MoRu2Al [Fm-3m, cubic], under an applied pressure of 6 GPa
functional: DFT (PBEsol)
lowest optical phonon frequency at Γ (imaginary shown as negative): 163.8 cm^-1

matlockite-type SrFBr [P4/nmm, tetragonal]
functional: DFT (PBEsol)
lowest optical phonon frequency at Γ (imaginary shown as negative): 90.94 cm^-1
average ε∞: 3.329
isotropically averaged refractive index n(λ → ∞): 1.825
linear birefringence (e-ray index minus o-ray index): -0.042
experiment: refractive index = 1.711 (powder, at 589 nm, along c, grain immersion in white light)

TaWS4, ultrathin sheet, uniaxially strained in-plane by +1.5%, normal to a shortest lattice vector
functional: MACE-MPA-0 (machine-learned potential)
lowest optical phonon frequency at Γ (imaginary shown as negative): 82.83 cm^-1

ordered Si0.5Ge0.25Sn0.25 [P-4m2, tetragonal], +1% biaxial strain in (110), no Poisson relaxation
functional: DFT (PBEsol)
lowest optical phonon frequency at Γ (imaginary shown as negative): 73.64 cm^-1

ordered ZnSe0.5Te0.5 [P3m1, trigonal], under biaxial strain of +0.75% in the (11-20) plane
functional: Stillinger-Weber (force field)
lowest optical phonon frequency at Γ (imaginary shown as negative): 75.72 cm^-1

ScGaGeSiO7 [P1], -1% biaxial strain in the (001) plane
functional: r2SCAN meta-GGA
lowest optical phonon frequency at Γ (imaginary shown as negative): 118.0 cm^-1
average ε∞: 3.451
isotropically averaged refractive index n(λ → ∞): 1.858

ZnBi2SnO6 [R3, rhombohedral]
functional: SevenNet-0 (machine-learned potential)
lowest optical phonon frequency at Γ (imaginary shown as negative): 80.33 cm^-1

ScPb2NbO6 [Pmm2, orthorhombic]
functional: SevenNet-0 (machine-learned potential)
lowest optical phonon frequency at Γ (imaginary shown as negative): -43.40 cm^-1